DFT results

TaNb3C2Sb2 (space group P3m1)
functional: mBEEF
energy of formation: -0.43 eV per atom

YO (space group P63/mmc)
functional: DFT (PBEsol)
density of states within about 0.2 eV of the Fermi level: 0.305 states/eV per atom
Drude plasma energy (mean over directions): 4.649 eV
Drude plasma energy (in the basal plane): 3.228 eV
Drude plasma energy (along c): 6.633 eV
resistivity times mean free path, ρλ (mean over directions): 14.19 10⁻¹⁶ Ω m²
resistivity times mean free path, ρλ (in the basal plane): 30.31 10⁻¹⁶ Ω m²

Cu2InAlSe4 (space group I-4)
functional: PET-OMAD-S (machine-learned potential)
volume: 22.7 Å³ per atom

YSc5AlN7 (space group R3m), -2% uniaxial strain along [1-100]
functional: r2SCAN meta-GGA
lattice constant a: 3.141 Å
lattice constant c: 54.64 Å
density: 4.622 g/cm³
mean distance to the nearest neighbour: 2.201 Å
shortest distance from Al to its first shell of neighbours: 2.088 Å
longest distance from Al to its first shell of neighbours: 2.172 Å

TaHfS2Se2 (space group #10)
functional: r2SCAN meta-GGA
calculated band gap: 0.00 eV

V2Zr (space group #139)
functional: r2SCAN+SOC
volume: 16.6 Å³ per atom
experiment: V2Zr (Fd-3m): volume = 17.01 Å³/atom (diffraction)

Au2ZrHf (space group #99)
functional: DFT-LDA
energy of formation: -0.58 eV per atom

Zn2PdLaCa (space group #44), (100)-plane biaxial strain: -1.2%
functional: SevenNet-l3i5 (machine-learned potential)
lowest optical phonon at the zone centre (negative if imaginary): 68.26 cm⁻¹